Calculated properties

With DFT-r2SCAN, we obtain for neutral Nb on the Ta site (NbTa) (next to 8 Ta) in intermetallic Ta6NbMo (Cmmm) (32-atom host supercell) a mean outward shift of the defect site's first shell of neighbours of -0.011 Å and a largest shift of a host atom of 0.028 Å. Calculations on a neutral F vacancy (2-fold site) in K2NaCdF6 (I4/m) (30-atom cell) with DFT-r2SCAN yield a mean outward shift of the defect site's first shell of neighbours of 0.113 Å and a largest shift of a host atom of 0.243 Å. Calculations on a (100) slab of intermetallic MnFe2Ni (I4/mmm) (5.2 Å slab) with BEEF-vdW yield a magnetic moment of 2.30 μB/atom. With GAM, we obtain for Y2MnS4 (Cmc21) (remark: not the ground state) a calculated widest gap near the Fermi level of 0.803 eV and a calculated gap between filled and empty levels of 0.803 eV. With PBEsol+DMFT, we obtain for the vanadium cobalt germanide VCo6Ge (P4/mmm) a largest lasting moment of a d shell in the paramagnet of 0.864 μB and a largest instantaneous moment of a d shell of 1.879 μB. With MGGAC, we obtain for Zr substituting for Cu in B2 PdCu (Pm-3m) (1 in 16) (remark: doubtful: the average over energy may be far from the value at the Fermi level itself, and can even change the other way) a density of states within about 0.4 eV of the Fermi level of 0.379 states/eV per atom. Calculations on a slab cut parallel to the (010) plane of barium magnesium fluoride BaMgF4 (thickness ≈ 7 Å, Cl substituted for the outermost F) with DFT-HSE06 yield an electron affinity of 2.57 eV. Calculations on intermetallic CaZnPb (P63mc) with DFT-r2SCAN yield a lattice constant a of 4.725 Å, a lattice constant c of 7.694 Å, a density of 6.980 g/cm³, a mean distance to the nearest neighbour of 2.911 Å and a shortest distance between two atoms of 2.825 Å. With HSE06+D3(BJ), we obtain for a 2D sheet of VSCl (C2/m) (2 monolayers) (remark: doubtful: the cells may be in different spin or electronic states, so their differences needn't come from the stated change) a calculated band gap of 1.54 eV. Calculations on a (010) slab of intermetallic LaY5Bi6 (C2/m) (13.4 Å slab) with DFT-HSE06 yield a calculated band gap of 0.00 eV. Calculations on neutral Ar at an interstitial site (Ar_i) in gold aluminum sulfide AuAlS2 (R-3m) (64-atom supercell, referenced to the pure elements) with WC (remark: doubtful: it includes the strain energy of another functional's geometry) yield a formation energy of 2.21 eV. Calculations on a neutral Y-on-In antisite (site 3 of 3) in Y2Sc3In3N8 (P-4m2) (32-atom cell) with TPSSh yield a calculated widest gap near the Fermi level of 1.547 eV and a calculated gap between filled and empty levels of 1.547 eV. Calculations on a (101) slab of intermetallic Hf4ZnGa (P4/mcc) (4.0 Å slab) with PET-OMat-S (machine-learned potential) yield a surface energy of 1.65 J/m2. Calculations on a (11-20) slab of calcium niobium oxide CaNbO3 (R3c) (11.1 Å slab) with DFT-HSE06 yield a work function of 3.17 eV. Calculations on a (100) slab of intermetallic Au4Ag3In2 (C2/m) (8.8 Å slab) with DFT-PBEsol yield a surface energy of 1.00 J/m2. With SevenNet-0 (machine-learned potential), we obtain for intermetallic MgV2Rh3 (P4/mmm) a formation energy of -0.45 eV/atom. With DFT-r2SCAN, we obtain for ScPd (Cmcm) a formation energy of -0.90 eV/atom. Experimentally, ScPd (Pm-3m) has a formation enthalpy of -178.6 kJ/mol (powder, direct synthesis calorimetry). Calculations on BiSbSSe2 (Pm) with BEEF-vdW yield a formation energy of -0.33 eV/atom. Calculations on Sc on the Ti site (ScTi) in intermetallic TiRhCu2 (I4/mmm) (1 out of 9) with DFT-PBEsol yield a substitution energy of -0.35 eV. With r²SCAN+rVV10, we obtain for Ta on the Mo site (TaMo) in H2MoO3Cl2 (Pmn21) (1 out of 4) a net spin moment of the cell of 1 μB and a largest spin moment on one atom of 0.635 μB. With MS-PBEl, we obtain for HfZr4Zn (P4/mmm) (remark: doubtful: it includes the strain energy of another functional's geometry) a formation energy of -0.07 eV/atom. Calculations on a (001) slab of intermetallic TaNb11 (Immm) (14.8 Å slab) with DFT-r2SCAN yield a work function of 3.53 eV. Calculations on the strontium tin phosphide Sr4SnP (P4/mmm) with DFT-PBEsol yield a lowest optical phonon at the zone centre (negative if imaginary) of 51.16 cm⁻¹. Calculations on a (100) slab of uranium nickel arsenide UNi2As2 (P4/nmm) (8.3 Å slab) with DFT-PBEsol yield a magnetic moment of 0.41 μB/atom.